Computed values

EAM (force field) run on CoNiAl2 (space group P4/mmm), +2.4% biaxial strain parallel to (100) finished: lowest q = 0 optical phonon frequency ν_opt (minus sign if imaginary) = 158.2 1/cm
GGA-PBEsol run on InGaZnO4 (space group R3m), +1.2% biaxial strain parallel to (0001) finished: lowest q = 0 optical phonon frequency ν_opt (minus sign if imaginary) = 87.91 1/cm
DFT-LDA run on GeSi2 (space group Imm2) finished: lowest q = 0 optical phonon frequency ν_opt (minus sign if imaginary) = 104.0 1/cm
SevenNet-0 (machine-learned potential) run on TiZrCrN3 (space group I4mm) finished: lowest q = 0 optical phonon frequency ν_opt (minus sign if imaginary) = 112.9 1/cm
SCAN run on In2SeS, isolated sheet finished: lowest q = 0 optical phonon frequency ν_opt (minus sign if imaginary) = 42.80 1/cm
PBE+D3(BJ) run on Sn3MoS8 (space group P-6m2) finished: lowest q = 0 optical phonon frequency ν_opt (minus sign if imaginary) = -68.19 1/cm
r2SCAN meta-GGA run on In2S3 (space group Cc) finished: lowest q = 0 optical phonon frequency ν_opt (minus sign if imaginary) = 49.36 1/cm
CHGNet 0.3.0 (machine-learned potential) run on TaPV2O10 (space group Pm) (remark: doubtful: it relaxed to a cell whose proportions differ from the given one's by over 8%) finished: lowest q = 0 optical phonon frequency ν_opt (minus sign if imaginary) = -542.0 1/cm
GGA-PBEsol run on Ga6PN5 (space group P31m) finished: lowest q = 0 optical phonon frequency ν_opt (minus sign if imaginary) = 120.1 1/cm, mean high-frequency relative permittivity = 7.073
PET-OMat-S (machine-learned potential) run on WTiO4 (space group Cmmm) (remark: doubtful: it relaxed to a cell whose proportions differ from the given one's by over 8%) finished: lowest q = 0 optical phonon frequency ν_opt (minus sign if imaginary) = -249.1 1/cm
r2SCAN meta-GGA run on wurtzite CdSe (space group P63mc), +1.2% biaxial strain in the (0001) plane finished: lowest q = 0 optical phonon frequency ν_opt (minus sign if imaginary) = 35.06 1/cm
CHGNet 0.3.0 (machine-learned potential) run on LaCuHf2O6 (space group P4/mmm) finished: lowest q = 0 optical phonon frequency ν_opt (minus sign if imaginary) = -130.7 1/cm
optB88-vdW run on Mg2GaVP4 (space group I-4) finished: lowest q = 0 optical phonon frequency ν_opt (minus sign if imaginary) = 89.19 1/cm
GGA-PBEsol run on 4H-SiC, +0.5% axial strain in the [0001] direction finished: lowest q = 0 optical phonon frequency ν_opt (minus sign if imaginary) = 188.6 1/cm, mean high-frequency relative permittivity = 7.194; vs experiment: unstrained SiC (4-layer polytype, P63mc): electronic permittivity 6.78 (along c, fit to measured refractive indices)
rVV10 run on ZrPdS4 (space group P2/m), +2.4% biaxial strain parallel to (100) finished: lowest q = 0 optical phonon frequency ν_opt (minus sign if imaginary) = -68.07 1/cm
Stillinger-Weber (force field) run on HgZnSe2 (space group R3m), +2% equibiaxial strain in (0001), other strain components zero finished: lowest q = 0 optical phonon frequency ν_opt (minus sign if imaginary) = 56.63 1/cm
PET-MAD-S 1.6 (machine-learned potential) run on Cd4SSe2Te (space group Pm) finished: lowest q = 0 optical phonon frequency ν_opt (minus sign if imaginary) = 25.72 1/cm
r2SCAN+rVV10 run on TaTe2 (space group R-3m), +3% axial strain in the [11-20] direction finished: lowest q = 0 optical phonon frequency ν_opt (minus sign if imaginary) = 111.6 1/cm
GGA-PBE run on Li2ZnCdP2 (space group P-4m2), -1% axial strain in the [100] direction finished: lowest q = 0 optical phonon frequency ν_opt (minus sign if imaginary) = 85.73 1/cm
r2SCAN meta-GGA run on cubic perovskite SrTiO3, uniaxially strained by +2% along [001], zero transverse strain finished: lowest q = 0 optical phonon frequency ν_opt (minus sign if imaginary) = -175.5 1/cm
DFT-LDA run on MoWO6 (space group P4/mmm), +1% biaxial strain parallel to (001) finished: lowest q = 0 optical phonon frequency ν_opt (minus sign if imaginary) = -677.8 1/cm
GGA-PBE run on Tl2ClI (space group P4/mmm) finished: lowest q = 0 optical phonon frequency ν_opt (minus sign if imaginary) = -33.63 1/cm
PET-OMat-S (machine-learned potential) run on Al2Sc2InN5 (space group C2/m) finished: lowest q = 0 optical phonon frequency ν_opt (minus sign if imaginary) = 131.3 1/cm
GGA-PBE run on La2RuAlO6 (space group P4/mmm) finished: lowest q = 0 optical phonon frequency ν_opt (minus sign if imaginary) = -188.1 1/cm
GFN1-xTB (tight binding) run on Ti (space group P6/mmm), -0.5% axial strain in the [11-20] direction finished: lowest q = 0 optical phonon frequency ν_opt (minus sign if imaginary) = -46.00 1/cm
SevenNet-l3i5+D3(BJ) (machine-learned potential) run on AgBiCl4 (space group C2/m) finished: lowest q = 0 optical phonon frequency ν_opt (minus sign if imaginary) = 23.79 1/cm
GGA-PBE run on Ni2InSn (space group Fm-3m) finished: lowest q = 0 optical phonon frequency ν_opt (minus sign if imaginary) = 86.61 1/cm
GGA-PBEsol run on C15 MgCu2 finished: lowest q = 0 optical phonon frequency ν_opt (minus sign if imaginary) = 111.7 1/cm
GGA-PBEsol run on Ca2ZrTiO6 (space group Fm-3m) finished: lowest q = 0 optical phonon frequency ν_opt (minus sign if imaginary) = -224.5 1/cm, mean high-frequency relative permittivity = 5.364, directionally averaged long-wavelength refractive index = 2.316, optical birefringence (extraordinary minus ordinary) = 0.000
GGA-PBE run on Sn2GeSe6, isolated sheet finished: lowest q = 0 optical phonon frequency ν_opt (minus sign if imaginary) = 56.14 1/cm
PET-OMat-S (machine-learned potential) run on Na3PSe4 (space group I-43m), lattice parameters set to Na3SbSe4 values finished: lowest q = 0 optical phonon frequency ν_opt (minus sign if imaginary) = 48.90 1/cm
WC run on Mg3P2 (space group P-3m1) finished: lowest q = 0 optical phonon frequency ν_opt (minus sign if imaginary) = 160.7 1/cm